Simulation summary

When orthorhombic Ca1 Cu1 Ru1 Si2 (space group F222, orthorhombic) (ordered, space group F222) is calculated with r²SCAN, the D(E) averaged from about 0.4 eV below to about 0.4 eV above EF is 0.432 states/eV per atom and the total energy with respect to the I-4m2-ordered phase is -32.80 meV atom⁻¹.

We ran DFT-LDA on coronene (C24H12) (under 1 GPa) and found that its theoretical Eg (direct) is 2.411 eV. In experiments on C24H12 (P21/c), the optical gap is 2.8 eV (film, 100 nm, electron energy-loss spectroscopy).

When Zr2CoNiBi2 (space group P-4m2) is calculated with GGA-PBEsol, the c33 is 235.6 GPa, the c44 is 51.17 GPa, the Poisson's ratio from the Hill-averaged bulk and shear moduli is 0.290, the speed of sound (longitudinal, polycrystalline) is 4.528 km/s, the transverse wave speed cT in a polycrystalline solid is 2.463 km/s and the θD from the mean sound velocity is 303.7 K.

We ran Stillinger-Weber (force field) on tetragonal ordered CdSe0.2Te0.8 (space group I-4, tetragonal) (remark: without LO-TO splitting) and found that its highest-frequency Γ mode without LO–TO splitting is 229 1/cm.

When orthorhombic Al1 Cu1 Ni1 Rh1 (space group Pmmm, orthorhombic) is calculated with PET-OMat-S (machine-learned potential), the ΔEf is -0.46 eV per atom.

When RuNi3Co2 (space group P3m1) is calculated with PBEsol+DMFT, the largest paramagnetic-state d-shell local moment at long times is 0.991 μB, the maximum equal-time d-shell moment is 1.702 μB and the m*/m_band is 2.217.

When tetragonal Ba1 Co2 O5 Y1 (space group P4/mmm, tetragonal) (ferromagnetic (001) sheets with alternating magnetization) is calculated with MGGAC, the net magnetization is 0.00 Bohr magnetons per atom.

We ran BLYP on hcp Ru (space group P63/mmc) (remark: without LO-TO splitting) and found that its highest-frequency Γ mode without LO–TO splitting is 232 1/cm.

When hexagonal Mo3 Re1 S8 (space group P-6m2, hexagonal) is calculated with DFT-LDA, the theoretical electronic band gap is 0.00 eV.

When rhombohedral Cd1 Hg4 Mg2 Te7 (space group R3m, rhombohedral) is calculated with HSE, the mean atomic volume is 34.9 Å³/atom.

When orthorhombic Sn2 V1 (space group Fddd, orthorhombic) is calculated with SevenNet-l3i5 (machine-learned potential), the ΔEf is -0.06 eV per atom.

When Pt2Cu3Au3 (space group P2/m) (P2/m order with 53% unlike pairs) is calculated with EAM (force field), the total energy with respect to the P2/m configuration with 67% unlike-atom pairs is 20.75 meV atom⁻¹.

When tetragonal Fe1 Ni3 (space group I4/mmm, tetragonal) is calculated with r²SCAN, the net magnetization is 1.27 Bohr magnetons per atom. Experimentally, Fe1 Ni3 (Cu3Au type, Pm-3m) has a saturation moment per atom of 1.2 μB (ordered, approximate).

When tetragonal Fe1 Ir9 V2 (space group P4/mmm, tetragonal) is calculated with HSE (remark: not the ground state), the D(E) averaged from about 0.4 eV below to about 0.4 eV above EF is 0.430 states/eV per atom, the spin polarization near the Fermi level is 18.08 % and the maximum atom-resolved spin moment is 3.727 μB.

We ran PET-MAD-S 1.6 (machine-learned potential) on rhombohedral Br6 Cs1 Ta1 (space group R-3, rhombohedral) and found that its ΔEf is -1.48 eV per atom.

When rhombohedral Nb6 V1 (space group R-3, rhombohedral) ((0001) biaxial strain, ε = +0.75%) is calculated with GGA-PBEsol, the mean atomic volume is 16.9 Å³/atom.